Simulation summary

AgLaOSe(100) (P4/nmm), 6.1 Å thick film / r2SCAN / theoretical minimum direct energy gap: 1.059 eV
zinc cyanamide(10-10) (R-3m), 9.3 Å thick film / r2SCAN / theoretical energy band gap: 1.2 eV [experiment: bulk ZnCN2 (I-42d): band gap = 4.32 eV (indirect gap)]
RbLiZnO2 (C2/m), (110) surface, 12.7 Å film / r2SCAN+D4 / valence band maximum below the vacuum level: 3.5 eV
Zn2AgY3(101) (P4/mmm), 13.4 Å thick film / MS-B86bl / work function φ: 3.2 eV
Sc2Ni3Si (P63/mmc) / r2SCAN+rVV10 / mean density of states in a window of roughly ±0.4 eV centred on EF: 0.549 states/eV per atom
Bi3TlCs4 (Pmm2), neutral Tl-on-Bi antisite (site 2 of 3), supercell size: 32 atoms, reference: pure elements / LDA / defect formation enthalpy ΔHf: 1.2 eV
Ag4Zr(001) (Immm), 7.3 Å thick film / HSE06 / mean density of states in a window of roughly ±0.2 eV centred on EF: 0.394 states/eV per atom
Pd6Pt2Nb(001) (C2/m), 11.8 Å thick film / r2SCAN / average nearest-neighbour interatomic distance: 2.715 angstrom / film thickness (nucleus to nucleus): 9.775 angstrom / shortest interatomic distance: 2.684 angstrom
Zr3Ni4Si2 (P-62m), (10-10) surface, 16.3 Å film / r2SCAN+rVV10 / work function φ: 3.9 eV
rocksalt thorium monocarbide / PBEsol / mean density of states in a window of roughly ±0.4 eV centred on EF: 0.528 states/eV per atom
ordered Si0.25Ge0.75S (Cm) / r2SCAN+D3(BJ) / ρ_calc: 3.308 g/cm³ / average nearest-neighbour interatomic distance: 2.199 angstrom / a-axis length: 6.795 angstrom / cell length b: 8.168 angstrom / lattice parameter c: 6.979 angstrom / lattice angle β of the conventional cell: 104.1 °
BiPd5Se2 (I4/mmm) / r2SCAN-L (remark: doubtful: it includes the strain energy of another functional's geometry) / heat of formation: -0.2 eV atom⁻¹
ordered Sn0.5Ge0.5Se2, two-dimensional crystal / revTPSS / theoretical largest energy gap near the Fermi level: 0.444 eV / theoretical gap between the highest occupied and lowest unoccupied levels: 0.444 eV
Y2PdGa (Fm-3m), (110) surface, 7.4 Å film / HSE06 / theoretical energy band gap: 0.0 eV
La2ZnCrO6 (R-3), neutral La vacancy, 40-atom cell / PBEsol+U / cell spin magnetic moment: 5 μB / highest spin magnetic moment among all atomic sites: 1.985 μB
Pt4Rh4W(001) (I4/mmm), 3.9 Å thick film / LDA / work function φ: 5.6 eV
Bi2AuK5 (R-3m) / r2SCAN / a-axis length: 6.029 angstrom / lattice parameter c: 29.40 angstrom
ZnZr2C(001) (Cmcm), 4.5 Å thick film / AM05 (remark: doubtful: it includes the strain energy of another functional's geometry) / surface energy per unit area: 1.9 J m⁻²
Zr5C2N3(110) (I4/mmm), 9.2 Å thick film / r2SCAN / surface energy per unit area: 1.5 J m⁻²
FeRuLaP2 (I-4m2) / r2SCAN+SOC / mean density of states in a window of roughly ±0.4 eV centred on EF: 0.563 states/eV per atom
Li3NaCs2As2 (Pm), Sr-on-Na substitution, 1 out of 4 / r2SCAN / a-axis length: 7.147 angstrom / cell length b: 4.611 angstrom / lattice parameter c: 7.441 angstrom / ⟨d⟩ from the doped site to its 6 NNs: 3.078 angstrom / relative variation of the volume per atom: 6.446 %
Pd3In2Sb (Cmcm), (110) surface, 12.2 Å film / HSE06 / work function φ: 4.5 eV
Li2O (P42/mnm), (101) surface, 10.0 Å film / sX-LDA / conduction band minimum below the vacuum level: 1.1 eV
Pd6Ca8Sr (R-3) / HSE06 / mean density of states in a window of roughly ±0.4 eV centred on EF: 0.384 states/eV per atom
AlRu2Nb (Fm-3m) / r2SCAN / a-axis length: 6.154 angstrom [experiment: a = 6.135 Å (diffraction)]
Pb7Se5Te2 (C2/m), Bi-on-Pb substitution (site 1 of 4), 1 out of 21 / PBEsol / energy of substitution: 0.8 eV
φ-In2Ag (I4/mcm), Li-on-In substitution, 1 out of 16 / v2-sregTM / mean density of states in a window of roughly ±0.4 eV centred on EF: 0.388 states/eV per atom
Bi3SbS6, (110) film, about 8 Å thick (on the ordered crystal's own axes), with Se for the outermost S / PBEsol / valence band maximum below the vacuum level: 5.2 eV
RhMoTaTi (F-43m) / r2SCAN+SOC / heat of formation: -0.5 eV atom⁻¹
NiRu4Zr5 (P4/mmm) / LDA (remark: doubtful: it includes the strain energy of another functional's geometry) / heat of formation: -0.6 eV atom⁻¹
Rb5AgAs2 (R-3m), Se substituting for As, 1 in 8 / r2SCAN+D3(BJ) (remark: doubtful) / energy of substitution: -0.5 eV
MgPtIn4 (I4/mcm) / WC / mean density of states in a window of roughly ±0.4 eV centred on EF: 0.380 states/eV per atom